First-principles data

| compound | symmetry | functional | net magnetization [μB per atom] | experiment |
|---|---|---|---|---|
| K2MgPuCl6 | P21/c | r²SCAN+U | 0.60 | - |
| GdNi(SO4)(OH)3 | Pnma | r²SCAN+U | 0.00 | - |
| Ca2NpO5 | C2/c | DFT (r2SCAN) | 0.12 | - |
| GdYO2 | R-3m | DFT (r2SCAN) | 0.00 | - |
| HfTi2MnCo8 | R3m | DFT (r2SCAN) | 1.10 | - |
| Ca2CuF6 | P42/mnm | r²SCAN+U | 0.11 | - |
| CsRb2ZnF6 | P21/c | DFT (r2SCAN) | 0.10 | - |
| La2YRh4Sb3 | P-4m2 | DFT (r2SCAN) | 0.10 | - |
| BaPaUO6 | P-31c | DFT (r2SCAN) | 0.11 | - |
| Ni4PdCu4 | I4/mmm | DFT (r2SCAN) | 0.00 | - |
| Ba5Ag2Ga | I4/mcm | DFT (r2SCAN) | 0.05 | - |
| LaCr4Am3O12 | Pm | r²SCAN+U | 0.90 | - |
| ordered Ti7Ta0.5Nb0.5 | Amm2 | DFT (r2SCAN) | 0.00 | - |
| HfFePd6 | P4/mmm | DFT (r2SCAN) | 0.56 | - |
| HfFeP | Pnma | DFT (r2SCAN) | 0.00 | - |
| Mg4HfAg5 | P4/mmm | DFT (r2SCAN) | 0.07 | - |
| Sc6NpO12 | R-3 | r²SCAN+U | 0.05 | - |
| NaAgOsCl6 | P-31c | DFT (r2SCAN) | 0.00 | - |
| ZnTiSn(PO4)3 | R3c | r²SCAN+U | 0.06 | - |
| BaFe2Al9 | P6/mmm | DFT (r2SCAN) | 0.00 | - |
| C18H24CuN2O16S2 | P-1 | r²SCAN+rVV10 | 0.02 | - |
| Co3Ni2Ir3 | C2/m | DFT (r2SCAN) | 1.16 | - |
| AuCu3-type USn3 | - | DFT (r2SCAN) | 0.00 | - |
| CrMoSiO6 | P42nm | r²SCAN+U | 0.00 | - |
| LaMnRuP2 | I-4m2 | DFT (r2SCAN) | 0.00 | - |
| LuFe2 | P63/mmc | DFT (r2SCAN) | 1.28 | LuFe2 (Fd-3m): saturation moment per atom = 0.95 μB (lower end of the range 2.85-3.00 quoted from two earlier measurements) |
| InCrSn2Cl8 | P-1 | r²SCAN+U+rVV10 | 0.25 | - |
| RbBaNpO4 | I4mm | DFT (r2SCAN) | 0.29 | - |
| KPuVBr6 | P-31c | r²SCAN+U+rVV10 | 0.89 | - |
| NbVCoPt | Pmmm | DFT (r2SCAN) | 0.00 | - |
| CsPuH2F6 | C2/c | DFT (r2SCAN) | 0.00 | - |
| K4CuMg3F12 | I4/mmm | r²SCAN+U | 0.05 | - |